Relaxed structures from a DFT study of interstitial Ni in GeTe (R3m)

They can include metastable forms and reference structures, such as a clean host or a free molecule. Learned potentials proposed many of the starting structures, and made any amorphous part.

A periodic cell (Ge25NiTe25, charge +2, net moment 2 μB), relaxed in DD-RSH-CAM:
51
Lattice="0 0 -10.8076 10.4285 6.0209 -3.6025 0 -12.0418 -3.6025" pbc="T T T"
Te 10.404 -3.638 -16.513
Ge 8.339 -4.805 -14.48
Te 2.104 -6.035 -12.923
Te 6.263 -6.026 -12.899
Te 4.177 -2.432 -12.944
Te 8.373 -2.406 -12.923
Te 6.276 1.19 -12.89
Te 8.345 4.806 -12.886
Ge 4.225 -6.939 -10.976
Ge 0.029 -7.286 -10.856
Ge 2.027 -3.66 -10.859
Ge 6.275 -3.669 -10.89
Ge 10.408 -3.652 -10.869
Ge 4.114 -0.125 -10.921
Ge 8.317 -0.027 -10.873
Ge 6.266 3.591 -10.905
Te 4.111 2.369 -9.556
Te 2.111 -8.442 -9.31
Te 0.025 -4.852 -9.297
Te 4.206 -4.758 -9.307
Te 8.366 -4.814 -9.328
Te 2.064 -1.237 -9.314
Te 6.265 -1.204 -9.322
Te 10.418 -1.209 -9.34
Te 8.345 2.395 -9.293
Te 10.385 5.981 -9.309
Te 6.374 -8.344 -9.195
Ge 6.55 0.999 -7.419
Ge 0.016 -2.466 -7.276
Ge 8.29 -2.474 -7.253
Ge 4.155 -2.411 -7.25
Ge 1.894 1.067 -7.297
Ge 8.337 4.786 -7.254
Ge 2.054 -6.057 -7.24
Ge 6.228 -6.041 -7.211
Ni 4.384 2.445 -6.884
Te 4.178 -7.223 -5.682
Te 2.107 -3.619 -5.718
Te 6.25 -3.591 -5.689
Te 4.181 -0.032 -5.691
Te 8.42 -0.022 -5.709
Ge 1.962 -8.43 -3.709
Ge 4.15 -4.859 -3.663
Ge 0.003 -4.821 -3.679
Ge 2.058 -1.237 -3.652
Ge 6.236 -1.242 -3.639
Ge 8.327 2.373 -3.613
Ge 10.375 5.963 -3.648
Ge 4.131 2.364 -3.543
Te 0.022 -2.414 -2.115
Te 2.072 1.182 -2.087

A periodic cell (Ge25NiTe25, charge -2, net moment 2 μB), relaxed in DD-RSH-CAM with forces of up to 0.14 eV/Å left:
51
Lattice="0 0 -10.8076 10.4285 6.0209 -3.6025 0 -12.0418 -3.6025" pbc="T T T"
Te 10.364 -3.65 -16.481
Te 8.217 -7.273 -16.331
Ge 8.374 -4.836 -14.549
Te 2.049 -6.048 -12.89
Te 6.197 -6.044 -12.862
Te 10.372 -6.049 -12.883
Te 4.122 -2.411 -12.885
Te 8.3 -2.419 -12.88
Te 6.198 1.194 -12.854
Te 10.403 1.181 -12.863
Te 4.109 -9.661 -12.822
Ge 2.136 -3.589 -10.958
Ge 8.392 -0.025 -10.969
Ge 6.331 3.649 -10.956
Ge 0.024 -7.236 -10.885
Ge 4.197 -7.186 -10.94
Ge 6.228 -3.589 -10.935
Ge 4.203 0.023 -10.888
Te 2.053 -8.451 -9.27
Te 6.126 -8.488 -9.259
Te 4.129 -4.828 -9.263
Te 8.301 -4.732 -9.327
Te 2.037 -1.219 -9.292
Te 6.212 -1.21 -9.282
Te 10.383 -1.242 -9.294
Te 8.305 2.388 -9.287
Ge 8.443 4.835 -7.565
Ge 0.066 -9.63 -7.359
Ge 2.2 1.263 -7.386
Ge 2.127 -6.022 -7.325
Ge 0.036 -2.405 -7.332
Ge 4.226 -2.39 -7.308
Ge 8.383 -2.42 -7.343
Ge 6.324 1.216 -7.328
Ge 6.234 -6.006 -7.229
Te 2.051 -3.63 -5.68
Te 4.145 0.011 -5.683
Te 8.31 -0.003 -5.658
Te 2.014 -10.872 -5.648
Te 4.108 -7.26 -5.633
Te 6.221 -3.599 -5.648
Ni 8.395 4.79 -4.816
Ge 0.041 -4.863 -3.764
Ge 2.163 -1.159 -3.762
Ge 2.132 -8.441 -3.698
Ge 4.175 -4.806 -3.718
Ge 6.305 -1.176 -3.734
Ge 8.345 2.328 -3.663
Ge 4.211 2.419 -3.737
Te 0.08 -2.482 -2.168
Ge 0.141 0.07 -0.17

A periodic cell (Ge25NiTe25, charge +2, net moment 2 μB), relaxed in HSE06:
51
Lattice="0 0 -10.8076 10.4285 6.0209 -3.6025 0 -12.0418 -3.6025" pbc="T T T"
Te 8.433 -7.165 -16.44
Ge 0.032 -12.019 -14.367
Ge 8.333 -4.812 -14.435
Ge 10.393 -1.219 -14.429
Te 2.087 -5.985 -12.975
Te 6.265 -6.002 -12.98
Te 6.269 1.209 -12.96
Te 0.034 -9.566 -12.916
Te 4.2 -2.399 -12.948
Te 8.379 -2.387 -12.92
Ge 4.077 -7.17 -10.924
Ge 6.226 -3.662 -10.887
Ge 2.039 -3.588 -10.875
Ge 8.323 -0.078 -10.878
Ge 4.165 -0.026 -10.841
Ge 6.205 3.576 -10.849
Te 6.223 -8.447 -9.542
Te 4.208 -4.804 -9.361
Te 8.396 -4.824 -9.382
Te 6.29 -1.228 -9.376
Te 4.179 2.409 -9.356
Te 8.366 2.396 -9.38
Te 2.108 -8.396 -9.347
Te 0.015 -4.763 -9.35
Te 2.16 -1.21 -9.315
Ge 8.284 4.777 -7.47
Ge 0.046 -9.667 -7.274
Ge 8.342 -2.471 -7.269
Ge 6.26 1.103 -7.321
Ge 10.374 1.196 -7.288
Ge 2.05 -6.032 -7.217
Ge 6.126 -5.996 -7.228
Ge 0.004 -2.425 -7.23
Ge 4.143 -2.432 -7.223
Ge 2.103 1.209 -7.231
Te 8.374 0.028 -5.756
Te 0.023 -7.217 -5.746
Te 4.181 -7.221 -5.747
Te 2.126 -3.597 -5.714
Te 6.312 -3.626 -5.74
Te 0.055 0.027 -5.717
Te 4.212 0.004 -5.744
Ni 8.213 4.672 -4.646
Ge 4.104 -4.803 -3.67
Ge 2.097 -1.148 -3.682
Ge 4.149 2.395 -3.675
Ge 2.067 -8.425 -3.638
Ge 6.238 -1.241 -3.615
Ge 8.302 2.254 -3.64
Te 0.043 -2.377 -2.187
Te 2.144 1.234 -2.16

A periodic cell (Ge25NiTe25, charge +1, atomic moments summing to 0.8 μB), relaxed in r2SCAN+rVV10 with forces of up to 0.15 eV/Å left:
51
Lattice="0 0 -10.8076 10.4285 6.0209 -3.6025 0 -12.0418 -3.6025" pbc="T T T"
Ge 6.194 -8.414 -14.449
Ge 8.325 -4.826 -14.439
Te 10.381 1.149 -13.026
Te 0.053 -9.639 -12.935
Te 4.205 -9.613 -12.916
Te 2.114 -6.022 -12.95
Te 6.303 -6.005 -12.92
Te 4.226 -2.376 -12.903
Te 8.389 -2.419 -12.913
Te 6.3 1.217 -12.934
Te 8.404 4.815 -12.936
Ge 0.015 -7.339 -10.9
Ge 4.109 -7.22 -10.863
Ge 8.294 -7.208 -10.86
Ge 2.019 -3.579 -10.901
Ge 4.243 0 -10.888
Ge 8.347 -0.013 -10.857
Ge 10.307 3.668 -10.881
Ge 6.242 -3.574 -10.847
Ge 10.412 -3.604 -10.83
Te 6.27 -8.394 -9.354
Te 2.144 -1.135 -9.357
Te 8.393 2.423 -9.354
Te 2.125 -8.434 -9.334
Te 4.152 -4.753 -9.314
Te 8.376 -4.802 -9.336
Te 6.318 -1.188 -9.323
Ni 1.732 -3.513 -8.263
Ge 2.105 1.2 -7.271
Ge 10.377 1.189 -7.252
Ge 2.051 -6.004 -7.224
Ge 6.197 -5.999 -7.231
Ge 4.194 -2.411 -7.221
Ge 8.347 -2.414 -7.244
Ge 6.234 1.201 -7.231
Te 0.085 -0.01 -5.751
Te 0.022 -7.212 -5.71
Te 4.232 -7.204 -5.695
Te 2.186 -3.599 -5.675
Te 6.335 -3.617 -5.701
Te 4.226 0.025 -5.705
Te 8.37 0.008 -5.73
Ge 8.283 2.439 -3.696
Ge 10.417 6 -3.677
Ge 2.074 -8.443 -3.642
Ge 4.183 -4.829 -3.619
Ge 2.075 -1.187 -3.614
Ge 6.251 -1.2 -3.631
Ge 4.16 2.401 -3.625
Te 0.003 -2.379 -2.139
Te 2.127 1.222 -2.103

A periodic cell (Ge25NiTe25), relaxed in HSE06 with forces of up to 0.11 eV/Å left:
51
Lattice="0 0 -10.8076 10.4285 6.0209 -3.6025 0 -12.0418 -3.6025" pbc="T T T"
Te 8.269 -7.188 -16.495
Ge 10.426 -1.348 -14.528
Ge 8.329 -4.851 -14.417
Ge 8.418 2.425 -14.404
Ge 10.409 5.874 -14.397
Te 8.357 -2.416 -12.953
Te 0.006 -9.662 -12.916
Te 2.081 -6.041 -12.944
Te 6.261 -6.035 -12.929
Te 4.181 -2.413 -12.936
Te 10.422 1.059 -12.886
Te 6.255 1.191 -12.896
Ge 8.301 -7.239 -10.851
Ge 4.297 0.04 -10.94
Ge 4.157 -7.245 -10.816
Ge 1.953 -3.579 -10.769
Ge 6.229 -3.639 -10.803
Ge 10.42 -3.645 -10.83
Ge 8.326 -0.035 -10.818
Ge 6.236 3.589 -10.821
Ni 0.03 -2.462 -9.394
Te 0.019 -12.019 -9.293
Te 2.097 -8.434 -9.318
Te 4.153 -4.806 -9.314
Te 8.345 -4.83 -9.343
Te 2.186 -1.152 -9.293
Te 6.262 -1.219 -9.311
Te 4.182 2.399 -9.322
Te 8.34 2.391 -9.338
Ge 6.167 -6.008 -7.304
Ge 10.413 1.137 -7.251
Ge 2.067 -6.04 -7.214
Ge 4.173 -2.442 -7.222
Ge 8.329 -2.435 -7.216
Ge 2.079 1.19 -7.213
Ge 6.243 1.171 -7.213
Ge 0.037 -2.416 -7.066
Te 4.194 -7.239 -5.751
Te 10.409 3.592 -5.761
Te 0.004 -7.238 -5.727
Te 2.131 -3.63 -5.68
Te 6.272 -3.631 -5.718
Te 4.186 -0.008 -5.725
Te 8.359 -0.019 -5.743
Te 6.259 3.606 -5.739
Ge 2.063 -8.465 -3.602
Ge 4.162 -4.849 -3.621
Ge 2.091 -1.214 -3.609
Ge 6.228 -1.231 -3.613
Ge 4.152 2.36 -3.621
Te 2.097 1.194 -2.128

A periodic cell (Ge25NiTe25), relaxed in DD-RSH-CAM with forces of up to 0.11 eV/Å left:
51
Lattice="0 0 -10.8076 10.4285 6.0209 -3.6025 0 -12.0418 -3.6025" pbc="T T T"
Te 8.344 -7.22 -16.504
Ge 8.325 -4.847 -14.458
Ge 10.382 -1.252 -14.526
Te 0.012 -9.642 -12.894
Te 6.264 -6.027 -12.892
Te 4.185 -2.432 -12.889
Te 8.365 -2.417 -12.885
Te 6.272 1.186 -12.902
Te 10.269 1.279 -12.874
Te 2.11 -6.027 -12.843
Ge 4.205 -7.287 -10.901
Ge 2.073 -3.587 -10.904
Ge 6.37 -3.569 -10.94
Ge 8.356 -0.015 -10.902
Ge 8.307 -7.232 -10.829
Ge 4.168 -0.064 -10.828
Ge 6.264 3.572 -10.815
Ge 10.402 3.558 -10.83
Ni 2.053 -6.058 -9.534
Te 2.094 -8.633 -9.281
Te 8.357 -4.822 -9.257
Te 4.327 -4.749 -9.348
Te 2.103 -1.23 -9.3
Te 6.275 -1.223 -9.252
Te 4.199 2.382 -9.3
Te 8.371 2.382 -9.29
Ge 0.013 -9.648 -7.294
Ge 6.27 -5.999 -7.311
Ge 4.22 -2.44 -7.316
Ge 2.054 1.08 -7.308
Ge 10.382 -6.044 -7.231
Ge 8.278 -2.466 -7.234
Ge 6.234 1.139 -7.232
Ge 2.089 -6.039 -6.973
Te 0.009 -7.24 -5.658
Te 4.203 -7.235 -5.655
Te 2.111 -3.612 -5.651
Te 6.25 -3.638 -5.661
Te 0.011 -0.009 -5.698
Te 4.194 -0.035 -5.696
Te 8.359 -0.017 -5.686
Te 6.265 3.607 -5.697
Ge 4.168 -4.841 -3.673
Ge 6.242 -1.239 -3.651
Ge 8.241 2.405 -3.706
Ge 2.088 -8.449 -3.634
Ge 0.005 -4.838 -3.635
Ge 2.073 -1.213 -3.611
Ge 4.13 2.377 -3.627
Te 0.009 -2.405 -2.092
Te 2.097 1.21 -2.086

A periodic cell (Ge25NiTe25, charge -2), relaxed in DD-RSH-CAM with forces of up to 0.13 eV/Å left:
51
Lattice="0 0 -10.8076 10.4285 6.0209 -3.6025 0 -12.0418 -3.6025" pbc="T T T"
Te 10.413 -3.627 -16.48
Ge 8.39 -4.803 -14.578
Ge 10.395 -1.187 -14.561
Te 2.088 -6.023 -12.906
Te 6.237 -6.044 -12.882
Te 4.157 -2.409 -12.891
Te 8.352 -2.423 -12.914
Te 10.427 1.21 -12.887
Te 8.335 4.811 -12.894
Te 6.26 1.19 -12.846
Ge 4.235 -7.139 -11.072
Ge 4.218 0.022 -10.975
Ge 6.252 3.607 -10.969
Ge 2.068 -3.606 -10.913
Ge 6.265 -3.643 -10.903
Ge 8.36 0.016 -10.922
Te 4.199 2.423 -9.356
Te 4.167 -4.838 -9.327
Te 2.066 -1.212 -9.275
Te 6.257 -1.202 -9.304
Te 10.421 -1.219 -9.288
Te 8.314 2.4 -9.281
Te 1.902 -8.394 -9.188
Te 8.314 -4.845 -9.243
Ge 6.37 1.21 -7.47
Ge 0.019 -9.631 -7.359
Ge 6.329 -6.009 -7.378
Ge 4.173 -2.451 -7.356
Ge 0.038 -2.377 -7.373
Ge 8.435 4.867 -7.358
Ge 2.06 -6.035 -7.28
Ge 8.341 -2.432 -7.31
Ge 2.063 1.188 -7.345
Ge 10.409 1.222 -7.301
Ni 4.122 2.377 -6.17
Te 2.079 -3.599 -5.709
Te 6.262 -3.619 -5.682
Te 0.001 0 -5.676
Te 8.323 0.005 -5.724
Te 6.367 3.675 -5.689
Te 4.162 -7.216 -5.64
Te 4.113 -0.177 -5.589
Te 10.393 3.6 -5.641
Ge 2.132 -8.403 -3.769
Ge 2.101 -1.192 -3.757
Ge 8.392 2.461 -3.774
Ge 4.196 -4.816 -3.715
Ge 6.234 -1.223 -3.68
Ge 10.404 6.004 -3.706
Ge 4.177 2.41 -3.535
Te 2.06 1.189 -2.069
